Crystal, Symmetry, Case, Method, Volume [Å^3/atom], experiment
Mn2FeCo, C2/m, -, r2SCAN, 12.4, -
Ti2Si5, "Fddd, No. 70", -, r2SCAN, 14.0, -
Nb3SbS6, "R3m, No. 160", -, r2SCAN+rVV10, 20.7, -
LaHfSbO6, "C2, No. 5", -, r2SCAN+rVV10, 13.9, -
Sr2ZnCoO4, "Pmc21, No. 26", -, r2SCAN+U, 14.7, -
CrFeP, "P-62m, No. 189", -, r2SCAN, 11.5, CrFeP (Pnma): volume 11.55 Å³/atom (diffraction)
ZnZrO3, "P21, No. 4", -, r2SCAN, 11.7, -
PBr5, Pmmn, -, r2SCAN+rVV10, 33.3, PBr5 (Pbcm): volume 32.83 Å³/atom (diffraction)
Li2Ba8Mn2WTe3O24, R3m, -, r2SCAN+U, 14.0, -
LiSm2YTe5, P2/c, -, r2SCAN, 33.6, -
TbInSb2, P63/mmc, -, r2SCAN+rVV10, 29.6, -
Hf2TaC, P-3m1, -, r2SCAN, 16.8, -
CdAu2GeTe4, "I-4, No. 82", -, r2SCAN+rVV10, 31.0, -
Mn2GeO5, C2/c, -, r2SCAN+U, 11.8, -
WRh, "Pmma, No. 51", -, r2SCAN, 14.6, -
CsK2Mg4Ga4(NO)F24·H2O, "P1, No. 1", -, r2SCAN, 13.6, -
BiAsS3, "P21, No. 4", -, r2SCAN+rVV10, 25.5, -
Zn3O, "Pm, No. 6", nonmagnetic calculation, r2SCAN, 13.8, -
NiHf2O5, "P21/c, No. 14", -, r2SCAN+U, 10.9, -
VCu2Zn, "Imm2, No. 44", -, r2SCAN, 12.4, -
Cu3GaO6, Pna21, -, r2SCAN, 9.9, -
ZnFeCrO4 spinel, "Imma, No. 74", -, r2SCAN+U, 10.5, -
Sc3AlCrN5, P3m1, -, r2SCAN, 10.8, -
Hf3BN5, P21/c, -, r2SCAN+rVV10, 11.9, -
SrCuIn5, "P4/nmm, No. 129", -, r2SCAN, 26.2, -
RuSiO4, "I-4, No. 82", -, r2SCAN, 16.1, -
Pb2S, Pmmn, -, r2SCAN+rVV10, 27.8, -
PtSb2S4, "P21/c, No. 14", -, r2SCAN+rVV10, 23.4, -
Ta2V4InSn, "P4/mmm, No. 123", -, r2SCAN, 16.7, -
Pt3Se2, "P-1, No. 2", -, r2SCAN+rVV10, 18.2, -
Mg3VO4, Cmmm, -, r2SCAN, 9.5, -
Rb3Mg4Ga4NOF24, "Cm, No. 8", -, r2SCAN, 14.4, -